Calculated properties

| Formula | Space group | Case | Method | Remark | Result | measured |
|---|---|---|---|---|---|---|
| ZrGeTe4 | Cmc21 | - | r2SCAN+D3(BJ) | - | computed largest energy gap near the Fermi level 0.488 eV; computed gap between the highest occupied and lowest unoccupied levels 0.488 eV | band gap = 0.5 eV (photoresponse onset) |
| beta-germanium nitride | P63/m | (0001) face, 7.8 Å thick film | DFT (LDA) | - | ionization energy 6.1 eV | - |
| tellurium trioxide | Pnma | (100) face, 5.3 Å thick film | SevenNet-l3i5 (machine-learned potential) | - | surface energy γ 1.0 J m⁻² | - |
| indium antimonide-I | - | (110) face, 9.4 Å thick film | PBE+D3 | - | ionization energy 4.4 eV | ionisation energy = 4.84 eV (single crystal, (110) face, 1x1 surface) |
| SnPb4SeTe4 | R3m | (11-20) face, 9.1 Å thick film | DFT (PBE) | - | electron affinity 3.8 eV | - |
| NiPdSi | P-62m | - | DFT (r2SCAN) | - | mean density of states in a window of roughly ±0.4 eV centred on EF 0.262 states/eV per atom | - |
| Ni2Pt2CoFe5 | Pmm2 | - | DFT (r2SCAN) | - | mean density of states in a window of roughly ±0.4 eV centred on EF 0.697 states/eV per atom; spin polarization ratio near the Fermi energy -59.46 %; highest spin magnetic moment among all atomic sites 3.120 Bohr magnetons | - |
| zinc-blende MgSe | F-43m | Fe substituting for Mg, 1 in 27 | DFT (PBE) | - | total magnetization of the cell 4 Bohr magnetons; highest spin magnetic moment among all atomic sites 3.481 Bohr magnetons | - |
| L10 PdAu | P4/mmm | - | DFT (PBEsol) | doubtful | mean density of states in a window of roughly ±0.4 eV centred on EF 0.718 states/eV per atom | - |
| sinoite (disilicon dinitride oxide) | - | (010) face, 11.0 Å thick film | r2SCAN+rVV10 | - | computed bandgap 3.7 eV | - |
| ZnMnSe2 | P-3m1 | (10-10) face, 9.8 Å thick film | DFT (LDA) | - | magnetic moment per atom 1.2 μ_B/atom | - |
| ordered Sb2Se0.5Te2.5 | P2/m | nanosheet, 2 monolayers | r2SCAN+D3(BJ) | - | electron affinity 4.3 eV | - |
| ordered W0.5Mo0.5O3 | Pmc21 | nanosheet, 2 monolayers | DFT (LDA) | doubtful | electron affinity 8.5 eV | - |
| BiSbSeTe2 | - | neutral Sb vacancy in a sheet, 35-atom cell | DFT (PBE) | - | separation of the outermost nuclei along the surface normal 7.164 angstrom; average outward breathing displacement of the defect's nearest neighbours 0.061 angstrom; maximum displacement of a host atom from its unrelaxed position 0.110 angstrom | - |
| Co4Fe | Immm | (001) face, 12.6 Å thick film | vdW-DF-cx | - | magnetic moment per atom 1.8 μ_B/atom | - |
| Ta2W3 | Fmmm | (010) surface, 9.1 Å film | EAM (force field) | - | surface energy γ 2.3 J m⁻² | - |